With DFT-r2SCAN, we obtain for monoclinic OsIrSiP₇ in Pc a computed smallest direct gap of 1.11 eV. Calculations on hexagonal La₅Sn₃C in P6₃/mcm with DFT-r2SCAN yield a volume per atom of 30.6 Å3/atom. Experiment gives CaB6 (Pm-3m) a band gap of 1.15 eV (cubic hexaboride, single crystal, ARPES combined with RIXS and x-ray absorption). Calculations on cubic CaB₆ in Pm3̄m with QSGW yield a computed electronic band gap of 0.93 eV. Calculations on rhombohedral ordered Sn₁.₅Ge₁.₅N₄ in R3̄m with DFT-r2SCAN yield a mass density of 7.05 g cm⁻³ and a cohesive energy (E_coh) of 4.20 eV atom⁻¹. Calculations on a (111̄) slab of monoclinic La₃Sb₃N in C2/m with r²SCAN+rVV10 yield a surface energy of 0.59 J m-2. Calculations on ZrNb2C2 in Immm with DFT-r2SCAN yield a volume per atom of 14.2 Å3/atom. With DFT-HSE06, we obtain for cubic Li₂RhAs in F4̄3m a computed electronic band gap of 0.00 eV. Calculations on pyrochlore La₂Hf₂O₇ in Fd3̄m (ion: Cu, by: interstitial, directions: 1) with a search for hops corrected in HSE06 (with a learned potential, which alone relaxed some or all structures) yield a HSE06 diffusion barrier for interstitial copper along the most favourable path of 1.29 eV. Calculations on monoclinic SmYGe₂ in P2₁/m with DFT-r2SCAN yield an elastic shear modulus of 58 GPa and a Young modulus of 140 GPa. Calculations on ScInAl2O6 in P-3m1 with DFT-r2SCAN yield a volume per atom of 10.6 Å3/atom. With the Bethe-Salpeter equation (on r²SCAN's bands, from HSE06's gap), we obtain for monoclinic PbTiSnO₆ in P2₁/c (gap: HSE06) an energy of the lowest optically active exciton (with Eg from HSE06) of 2.95 eV. With DFT-r2SCAN, we obtain for orthorhombic Be₂PN₃ in Cmc2₁ a compression modulus of 231 GPa. With DFT-r2SCAN, we obtain for tetragonal LaMg₂TaO₆ in P4₂/n an optical dielectric constant of 4.10, a min ω_opt(Γ) of 57 1/cm and a maximum zone-center phonon frequency with LO-TO splitting of 761 1/cm. Experiment gives PbV2O6 (Pnma) a density of 5.88 g/cm³. With DFT-r2SCAN, we obtain for monoclinic PbV₂O₆ in C2/c a mass density of 4.97 g cm⁻³, a formation energy with respect to competing phases of 17 meV atom⁻¹ and a cohesive energy (E_coh) of 5.53 eV atom⁻¹. With r²SCAN+rVV10, we obtain for a (0001) slab of trigonal CsReSiN₄ in P3̄m1 (remark: may be polar) a surface energy of 0.65 J m-2. With r²SCAN+rVV10, we obtain for monoclinic KTmZrSe₄ in P2/c a compression modulus of 30 GPa. Calculations on Ca2BiI in P-6m2 with r²SCAN+rVV10 yield a mass density of 4.88 g cm⁻³ and a cohesive energy (E_coh) of 3.39 eV atom⁻¹. With DFT-r2SCAN, we obtain for interstitial C in Y10Rh3Pd27 in I4/m a C binding energy (one added atom) of 1.87 eV, a volume change on inserting one C atom of 3.9 Å³ and a change in total cell magnetisation on addition of one carbon atom of -3.04 Bohr magnetons. With BEEF-vdW, on RPBE's structures, we obtain for a (011̄2) slab of rhombohedral UN in R3̄m (slab: large) a H adsorption energy (BEEF-vdW) of 0.12 eV, a N adsorption energy (BEEF-vdW) of -0.12 eV and a hydrogen adsorption energy minus nitrogen adsorption energy with the BEEF-vdW functional of 0.24 eV. Calculations on tetragonal Sr₃AlHO₄ in I4/mcm (face: (0 0 1)) with a learned potential, on slabs that it relaxed and DFT didn't yield an average surface energy of the equilibrium crystal shape from slabs relaxed with a machine-learned potential rather than DFT of 1.02 J m-2, a Wulff area fraction of the main facet family from slabs relaxed with a machine-learning potential but not with DFT of 61 %, a flatness of the Wulff construction from slabs optimized with a machine-learned interatomic potential and not with DFT of 1, a Wulff shape elongation (MLIP-relaxed slabs, no DFT relaxation) of 1.17, a sphericity Ψ of the Wulff construction from slabs optimized with a machine-learned interatomic potential and not with DFT of 0.91 and an area fraction of {001} facets in the Wulff shape (MLIP-relaxed slabs, no DFT relaxation) of 0.00 %. Calculations on LaCuOI2 in P21/m with DFT-r2SCAN yield a magnetization M of 0.00 μ_B/atom. Calculations on a (0001) slab of hexagonal ordered K₀.₅Li₀.₅NbO₂ in P6₃/mmc with DFT-r2SCAN (remark: may be polar) yield a surface energy of 2.18 J m-2. Calculations on a (201̄) slab of monoclinic MgBe₂Zn₂Po₅ in C2 with DFT-r2SCAN yield a surface energy of 0.27 J m-2. With DFT-r2SCAN, we obtain for cubic AgCd₃O₄ in Pm3̄m a mass density of 8.22 g cm⁻³, a formation energy with respect to competing phases of 21 meV atom⁻¹, a cohesive energy (E_coh) of 3.14 eV atom⁻¹ and an electronic DOS g(EF) of 0.17 per eV per atom.